{"compound": "molybdenum borocarbide (Mo2BC)", "space_group": "Cmcm, orthorhombic", "method": "r²SCAN+rVV10", "lattice constant a [Å]": 3.093, "lattice constant b [Å]": 17.378, "lattice constant c [Å]": 3.060}
{"compound": "RbFeMo2O8", "space_group": "P-3m1", "method": "DFT (r2SCAN)", "remark": "without LO-TO splitting", "top optical phonon [cm⁻¹]": 974}
{"compound": "zinc arsenide (Zn3As2)", "space_group": "P4_2/nmc, tetragonal", "method": "hybrid DFT (HSE06)", "energy of formation [eV per atom]": -0.23, "lab value": "formation enthalpy -136 kJ/mol, or -0.282 eV/atom"}
{"compound": "pseudowollastonite-type strontium metasilicate", "method": "PBE0", "calculated band gap [eV]": 7.16}
{"compound": "iron(II) bromide (FeBr2)", "space_group": "P-3m1, trigonal", "method": "PBE+U", "calculated band gap [eV]": 2.62}
{"compound": "tetragonal uranium disilicide", "method": "revPBE+D3", "energy of formation [eV per atom]": -0.41, "lab value": "formation enthalpy -131 kJ/mol (direct-reaction calorimetry)"}
{"compound": "perovskite potassium nickel trifluoride", "method": "r²SCAN+D3", "remark": "in its own antiferromagnetic order", "net moment [μB per atom]": 0.00}
{"compound": "indium (In)", "space_group": "I4/mmm, tetragonal", "method": "rev-vdW-DF2", "lattice constant a [Å]": 3.201, "lattice constant c [Å]": 5.231, "lab value": "a = 4.598 Å (tetragonal, 298 K, face-centred cell)"}
{"compound": "Na2ZnGe2Se6", "space_group": "I4/mcm, tetragonal", "method": "r²SCAN+D3", "calculated band gap [eV]": 1.64, "lab value": "Na2ZnGe2Se6 (tetragonal): band gap 2.36 eV"}
{"compound": "double perovskite Ca2InNbO6", "method": "r²SCANh", "remark": "of the electrons alone, at long wavelengths", "refractive index": 2.04, "birefringence": 0.0229}
{"compound": "calcite-type cadmium carbonate", "method": "r²SCAN+D3", "energy of formation [eV per atom]": -1.52, "lab value": "formation enthalpy -750.6 kJ/mol"}
{"compound": "Cs2W3O9(TeO3)", "space_group": "P6_3, hexagonal", "method": "revTPSS", "energy of formation [eV per atom]": -1.98}